Simulation summary

AuCuSn2 (P312) | PET-OMAD-S (machine-learned potential) | elastic stiffness c44 32.06 GPa | Poisson's ratio (Voigt–Reuss–Hill average) 0.364
Janus PtSSe (P3m1, #156), two-dimensional crystal, layer count 1 | LDA (remark: doubtful) | E_vac − E_CBM 5.14 eV
TiTaRuCo (1 1 0) (P4mm, #99), 8.7 Å thick film | PET-OMat-S (machine-learned potential) | γ_surf 2.07 J m⁻²
TaMoN (1 0 0) (P4/nmm, #129), 7.7 Å thick film | LDA | D(E) averaged from about 0.2 eV below to about 0.2 eV above EF 0.652 states/eV per atom
Cd6SnSb (P4/mmm), Al substituting for Sn, 1 in 4 | r²SCAN+rVV10 (remark: doubtful) | D(E) averaged from about 0.4 eV below to about 0.4 eV above EF 0.334 states/eV per atom
Sn3GeSi2 (P3m1), neutral O interstitial, 24-atom cell, from the pure elements | PBEsol | E_f -2.28 eV
ordered In0.5Ga0.5S (R3m, #160), two-dimensional crystal, layer count 1 | PBE+D3(BJ) | average nearest-neighbor distance 2.448 Å | separation of the outermost nuclei along the surface normal 4.951 Å | cell length a 3.725 Å
MgO (0 0 1), 17.0 Å thick film | HSE06@PBE | E_vac − E_CBM 1.38 eV; vs expt.: MgO (Fm-3m): electron affinity 1 eV
NdLaBr4 (C2/m, #12), two-dimensional crystal, layer count 1 | LDA (remark: doubtful) | D(E) averaged from about 0.2 eV below to about 0.2 eV above EF 1.975 states/eV per atom | spin polarization ratio near the Fermi energy 82.31 %
ordered Bi2Sn0.5Ge1.5O7 (R-3m, #166) | SevenNet-l3i5+D3(BJ) (machine-learned potential) | bulk modulus 184 GPa
Bi2Sb4Se2Te7 (C2/m), sheet, 1 layer | PBE+D3(BJ) | energy of cleavage 0.44 J m⁻²
AgAlSeS (I212121, #24) | WC (remark: doubtful: it includes the strain energy of another functional's geometry) | E_mix (ref. AgAlSe2 and AgAlS2, both I-42d) 4.788 meV atom⁻¹
Ni3Au2 (R-3m) | EAM (force field) | elastic stiffness c44 37.59 GPa
Al3P2As, (100) surface slab, approx. thickness: 8 Å, orientation: {110} (parent cubic basis), substitution: N for outermost As | HSE06 | computed smallest direct gap 2.392 eV
La2O3 (P-3m1, #164), N-for-O substitution (6-fold site), biaxial ε∥ = -1% on (0001), doping level 1/18 | PBEsol | computed max. energy gap near EF 2.703 eV | computed energy gap between occupied and unoccupied states 0.165 eV; vs expt.: undoped La2O3 (P-3m1): band gap 5.5 eV
rock-salt HfC (Fm-3m), (001) surface, 11.6 Å film | PET-OMAD-S (machine-learned potential) | γ_surf 1.91 J m⁻²; vs expt.: HfC (phase not stated): mean surface energy 2.13 J/m² (1723 K, multiphase equilibrium)
CsCl-type MgAu (1 1 0), 11.5 Å thick film | PBEsol | D(E) averaged from about 0.2 eV below to about 0.2 eV above EF 0.349 states/eV per atom
ordered SnS0.25Se0.25Te0.5 (P2/m, #10), neutral vacancy on the S sublattice, (001) biaxial strain ε = -1.5% (indexed on the ordered crystal's axes), 32 atoms per cell, elemental reference states | MACE-MPA-0 (machine-learned potential) | E_f 1.47 eV
SrSi (Cmcm), (100) surface, 7.1 Å film | PET-MAD-S 1.6 (machine-learned potential) | γ_surf 1.05 J m⁻²
MoSeTe (R3m, #160) | PBE+D3(BJ) (remark: without LO-TO splitting) | highest phonon wavenumber at q = 0 (without LO–TO splitting) 317 cm^-1
In3PAsSb (Imm2), (010) surface, 8.9 Å film | PBE+D3(BJ) | VBM depth below vacuum 4.68 eV
tetragonal SiS2 | PBE | cell length a 5.638 Å | length of lattice vector c 8.716 Å; vs expt.: a = 5.42, c = 8.718 Å (diffraction)
Ti2ZrS6 (P-3m1, #164), neutral vacancy on the S sublattice (site 1 of 3), 36 atoms per supercell | r²SCAN+D3(BJ) (remark: doubtful: the moment doesn't fit the electron count, so bands are partly filled on this k-mesh) | total spin magnetic moment of the cell 1.144 μ_B | largest on-site spin moment 0.164 μ_B
Fe3Ni3O8 (R-3m) | LDA (VWN) (remark: doubtful) | D(E) averaged from about 0.4 eV below to about 0.4 eV above EF 0.743 states/eV per atom | spin polarization ratio near the Fermi energy -71.00 % | largest on-site spin moment 1.317 μ_B